Computed values

## GaSb3Se4Te2 [R3m], +1.6% biaxial strain in the (0001) plane, other dimensions held
HISS results
calculated band gap: 0.47 eV

## Ag3Al2GaS6 [P31m]
r2SCAN+D3(BJ) results
calculated band gap: 1.89 eV

## BeSiN2 [I-42d]
mBJ results
calculated band gap: 6.51 eV

## MgHf2O5 [Cmcm]
HISS results
calculated band gap: 7.30 eV

## Ag2Cu3Al2 [C2/m], -3% uniaxial strain along [001], other dimensions held
vdW-DF results
calculated band gap: 0.00 eV

## SnS2 [R-3m], +1.6% biaxial strain in the (0001) plane
HSE06+D3(BJ) results
calculated band gap: 1.97 eV
measured: unstrained SnS2 (berndtite, P-3m1): band gap 2.1 eV

## TiRh2Ge [I4/mmm]
HSE06 results
calculated band gap: 0.00 eV

## Ag, +1.6% uniaxial strain along [111], other dimensions held
HSE06 results
calculated band gap: 0.00 eV
measured: unstrained Ag (Fm-3m): band gap 0 eV (a metal, no gap)

## Na3BrI2 [I4/mmm]
evGW0@PBEsol results
calculated band gap: 5.87 eV

## ZrPtSe2Te2 [C2/m]
HSE12 results
calculated band gap: 0.00 eV

## Al7As6Sb [R3m]
r2SCAN50+SOC results
calculated band gap: 2.84 eV

## SnPb3F4Br4 [Cm], +1.6% uniaxial strain along [010]
evGW0@r2SCAN results
calculated band gap: 3.88 eV

## Rb2YSbTe4 [P2/m]
LDA (VWN) results
calculated band gap: 1.17 eV

## FrOsF6 [R-3]
r2SCAN+rVV10 results
calculated band gap: 2.11 eV

## LaTlSe2 [R-3m]
HSE06 results
calculated band gap: 2.23 eV

## WPd3In2 [P4/mmm]
HSE06 results
calculated band gap: 0.00 eV

## TaTiSb [P4/nmm], on the lattice of HfTiSb
HSE12s results
calculated band gap: 0.00 eV

## Zr4Pd4LiAg3 [Imm2]
PBEsol results
calculated band gap: 0.00 eV

## NbMo [Imma]
PBEsol results
calculated band gap: 0.00 eV

## Ga3BP4 [P-4m2]
DSH results
calculated band gap: 1.49 eV

## Hf4AsGaN2 [P-6m2], on the lattice of Hf4AuGaN2
HISS+SOC results
calculated band gap: 0.00 eV

## Au2In [I4/mcm]
HSE06 results
calculated band gap: 0.00 eV

## MgS [P4/nmm]
DD-r2SCANH results
calculated band gap: 4.54 eV

## LaTiC [Pmmn], on the lattice of LaScC
PBEsol+DMFT results
calculated band gap: 0.00 eV

## Cu3In4 [R-3m]
HISS results
calculated band gap: 0.00 eV

## Zr2VAl3 [R-3m]
PBEsol results
calculated band gap: 0.00 eV

## CsRbLi2Te2 [P4mm]
HSE06 results
calculated band gap: 2.98 eV

## Ta3Ge4Si2 [C222]
HSE06 results
calculated band gap: 0.00 eV

## In3AsSb2 [I-4m2]
M06-SX results
calculated band gap: 0.20 eV

## BaMgBiF [P4/nmm], +1% biaxial strain in the (001) plane
PBE0 results
calculated band gap: 2.22 eV
measured: unstrained BaMgBiF (LaOAgS-type (1111) tetragonal, P4/nmm): band gap 0.9 eV (powder, diffuse reflectance)

## CuGaSiSe4 [I-4]
DD-r2SCANH results
calculated band gap: 2.78 eV

## cubic BaFeO3, +2.4% biaxial strain in the (111) plane, other dimensions held
PBEsol results
calculated band gap: 0.00 eV